Computed values

According to GGA-PBEsol, barium monoxide (P42/mnm, tetragonal) has a volume of 26.3 Å³/atom.
According to GGA-PBEsol, ZnCuBa2 (R3m, rhombohedral) has a volume of 35.4 Å³/atom.
According to GFN1-xTB (tight binding), ordered Sn0.125Si0.875 (Cm, monoclinic) has a volume of 22.9 Å³/atom.
At the MACE-MPA-0 (machine-learned potential) level, ordered GeTe1.75Se0.25 (P3m1, trigonal) shows a volume of 27.3 Å³/atom.
At the rVV10 level, nickel(II) telluride (R-3m, rhombohedral) (under uniaxial strain of +2% in the [1-100] direction) shows a volume of 22.4 Å³/atom. In the lab, unstrained NiTe (P63/mmc) shows a volume of 18.15 Å³/atom (diffraction).
At the SCAN+rVV10 level, InTi2Hf2 (Immm, orthorhombic) shows a volume of 19.6 Å³/atom.
According to r²SCAN, TiZrSi (Fmmm, orthorhombic) has a volume of 17.4 Å³/atom.
According to HSE06, NbPd2 (I4/mmm) has a volume of 15.8 Å³/atom.
According to LDA, Sr2TeBr2 (R-3m, rhombohedral) (under uniaxial strain of +0.75% in the [0001] direction) has a volume of 34.6 Å³/atom.
At the HSE06 level, BaSrCu4O6 (C2/m) shows a volume of 14.2 Å³/atom.
According to HSE06+D3(BJ), Re2MoS4Se2 (P-6m2) (remark: doubtful) has a volume of 18.2 Å³/atom.
According to AM05, Nb2Ta2CN (P3m1, trigonal) (+1% (11-20) biaxial strain) has a volume of 13.6 Å³/atom.